{"compound": "Ag1 Fe1 Y3", "space_group": "P2_1/m", "system": "(010) slab, 3.8 Å film", "method": "DFT-r2SCAN", "density of states N(E) averaged over approximately EF ± 0.2 eV [states/eV per atom]": 0.813}
{"compound": "Ag", "space_group": "Fm-3m", "system": "(311) surface, 9.8 Å film", "expt.": "Ag (Fm-3m): work function 4.7 eV (mean of literature values)", "method": "DFT (LDA)", "work function φ [eV]": 4.64}
{"compound": "ThCl4", "space_group": "I41/a", "system": "(100) surface, 6.4 Å film", "method": "DFT-HSE06", "average nearest-neighbor distance [Å]": 2.687, "minimum interatomic distance [Å]": 2.541}
{"compound": "Au1 La2 Ni4 Sb3", "space_group": "P-4m2", "system": "point defect Cd_{Au}, 1 in 4", "method": "DFT-HSE06", "substitution energy [eV]": 0.15}
{"compound": "YScInN3", "space_group": "P4/nmm", "system": "(100) surface, 6.6 Å film", "method": "DFT-HSE06", "theoretical minimum direct energy gap [eV]": 1.501}
{"compound": "Ge2 Ir1 Mg4 Rh1", "space_group": "P-6m2", "system": "point defect Al_{Ge} (next to 3 Ir), 1 in 8", "method": "DFT-r2SCAN", "substitution energy [eV]": -0.23}
{"compound": "Cs3RbPd2H8", "space_group": "P-4", "method": "DFT-PBEsol", "Hill shear modulus [GPa]": 5.37, "Young's modulus (Voigt–Reuss–Hill average) [GPa]": 14.22, "largest normal-mode wavenumber at the simulation cell's Brillouin-zone center [cm⁻¹]": 1854, "mixing enthalpy with respect to P42/mnm Cs2PdH4 and P42/mnm Rb2PdH4 [meV per atom]": 1.997, "Voigt-Reuss-Hill Poisson ratio ν_VRH": 0.324, "polycrystalline P-wave velocity [km/s]": 2.358}
{"compound": "Mo4 V1", "space_group": "C2/m", "system": "(100) slab, 6.3 Å film", "method": "HISS", "density of states N(E) averaged over approximately EF ± 0.2 eV [states/eV per atom]": 0.559}
{"compound": "Ba5 O8 Pb3", "space_group": "I4mm", "method": "SevenNet-0+D3(BJ) (machine-learned potential)", "remark": "doubtful: the cell and its end members may not have kept one structure", "mixing enthalpy with respect to P4/nmm PbO and P4/nmm BaO [meV per atom]": -16.57}
{"compound": "W3Rh5", "space_group": "Amm2", "system": "neutral Rh-on-W antisite (site 3 of 3), 32-atom cell", "method": "mBEEF", "density of states N(E) averaged over approximately EF ± 0.4 eV [states/eV per atom]": 0.743}
{"compound": "As3 In5 P2", "space_group": "C2", "expt.": "As3 In5 P2 (alloy, F-43m): band gap 0.79 eV (film, 77 K, photoluminescence)", "method": "DFT-HSE06", "theoretical largest energy gap near the Fermi level [eV]": 0.753, "theoretical energy gap between occupied and unoccupied states [eV]": 0.753}
{"compound": "Ag4 Al7", "space_group": "C2/m", "system": "(001) slab, 19.7 Å film", "method": "DFT-HSE06", "remark": "doubtful: it includes the strain energy of another functional's geometry", "E_surf [J/m^2]": 1.00}